Calculated properties

1. Pb2Cd2SnSe5 in No. 166, (11-20) slab, 8.4 Å film: TASK ionization potential 4.70 eV
2. SrTiO3 in P21/m, (010) surface, 3.8 Å film: HSE12s ionization potential 6.47 eV [experimental value: SrTiO3 (cubic perovskite, Pm-3m): ionisation energy = 7.5 eV ((001) face, photoelectron spectroscopy)]